Calculated properties

CrF3 (chromium(III) fluoride) (No. 227) / DFT-r2SCAN / volume 16.4 Å³ per atom
PbGaIO6 (No. 149) / r2SCANh / volume 13.8 Å³ per atom
Hf2TiO6 (No. 29) / DFT-HSE06 / volume 10.9 Å³ per atom
KCu3Te2 (No. 12) / r2SCAN+rVV10 / volume 22.8 Å³ per atom [expt.: volume 23.66 Å³/atom (diffraction)]
ZnGeTeO6 (P42nm) / DFT-r2SCAN / volume 10.4 Å³ per atom
K2BeO2 (No. 14) / DFT-r2SCAN / volume 15.9 Å³ per atom
Na2AgTaSe4 (No. 111) / r2SCAN+rVV10 / volume 38.4 Å³ per atom
ScC2O4Cl3 (No. 12) / r2SCAN+rVV10 / volume 19.2 Å³ per atom
SBr2 (sulfur dibromide) (No. 4) / rev-vdW-DF2 / volume 29.3 Å³ per atom
Zr2SnS6 (P-31m) / r2SCAN+rVV10 / volume 23.2 Å³ per atom
Cs2Co2O3(O2) (P21/c) / r2SCAN+U / volume 17.8 Å³ per atom
sulvanite-type Cu3NbTe4 (P-43m) / r2SCANh / volume 26.7 Å³ per atom
Ca2ScRuO6 (No. 1) / DFT-r2SCAN / volume 11.9 Å³ per atom
Tc3Pd (No. 194) / DFT-r2SCAN / volume 14.3 Å³ per atom
KNaThF6 (No. 147) / DFT-PBE / volume 15.7 Å³ per atom [expt.: volume 15.10 Å³/atom (diffraction)]
Na2BeGeO4 (No. 82) / r2SCANh / volume 11.0 Å³ per atom
CaZnPH (P4/nmm) / DFT-PBE / volume 16.1 Å³ per atom
Pr3Au3Bi4 (No. 220) / DFT-PBE / volume 27.9 Å³ per atom
GdRh2Si (Cmcm) / DFT-r2SCAN / volume 17.8 Å³ per atom
TcPt3 (No. 221) / DFT-r2SCAN / volume 15.3 Å³ per atom
Li2ZnV3O8 (No. 146) / r2SCAN+U / volume 10.1 Å³ per atom
Na2NiBr4 (Cmmm) / r2SCAN+rVV10 / volume 26.6 Å³ per atom
GdRu2SiC (No. 63) / DFT-PBE / volume 15.3 Å³ per atom [expt.: volume 15.17 Å³/atom (293 K, diffraction)]
BaNiVS3 (No. 63) / DFT-r2SCAN / volume 19.9 Å³ per atom
La2GeI2 (No. 164) / r2SCAN+D4 / volume 38.3 Å³ per atom [expt.: volume 37.29 Å³/atom (diffraction)]
LiBiSe2 (No. 227) / HSEsol / volume 23.4 Å³ per atom
MnCoNiGe (No. 216) / DFT-r2SCAN / volume 12.1 Å³ per atom
La2V2O3Se2 (No. 139) / DFT-r2SCAN / volume 17.2 Å³ per atom
Sr3Mn2Sb2Te2 (No. 166) / DFT-r2SCAN / volume 32.4 Å³ per atom
KMnAuCl6 (I-4) / r2SCAN+U / volume 28.6 Å³ per atom
LuO(OH) (lutetium oxyhydroxide) (No. 31) / r2SCAN+D4 / volume 10.8 Å³ per atom
K4NaAs2 (No. 166) / r2SCAN+rVV10 / volume 32.9 Å³ per atom